Simulation summary

## TiIrO4 in No. 14
PBE results
cell volume per atom: 9.9 Å^3/atom

## LiAu3 in No. 69
MACE-MPA-0 (machine-learned potential) results
cell volume per atom: 17.1 Å^3/atom
expt.: LiAu3 (Pm-3m): volume 15.68 Å³/atom (diffraction)

## ZrGa3 in No. 139
PBE results
cell volume per atom: 17.6 Å^3/atom
expt.: volume 17.21 Å³/atom (diffraction)

## ordered BaZr0.5Ti0.5O3 in No. 225
SevenNet-0 (machine-learned potential) results
cell volume per atom: 14.2 Å^3/atom

## NiAsP in No. 29
r²SCAN results
cell volume per atom: 14.6 Å^3/atom

## Y2GeMoS8 in I-4m2
SevenNet-0 (machine-learned potential) results
cell volume per atom: 25.3 Å^3/atom

## In2GaAl3N6 in No. 157
PBE results
cell volume per atom: 12.5 Å^3/atom

## zinc-blende cadmium selenide in No. 216
LDA results
cell volume per atom: 27.4 Å^3/atom
expt.: CdSe (P63mc): volume 28.05 Å³/atom (diffraction)

## Ca3In2As4 in No. 58
PET-MAD-S 1.6 (machine-learned potential) results
cell volume per atom: 25.9 Å^3/atom

## CaCdS2O8 in Amm2
SevenNet-l3i5 (machine-learned potential) results
cell volume per atom: 13.0 Å^3/atom

## PtTe2 in P-3m1
SevenNet-l3i5 (machine-learned potential) results
cell volume per atom: 26.1 Å^3/atom
expt.: volume 24.43 Å³/atom (diffraction)

## Ni6CuAgAl8 in No. 65
MACE-MPA-0 (machine-learned potential) results
cell volume per atom: 12.7 Å^3/atom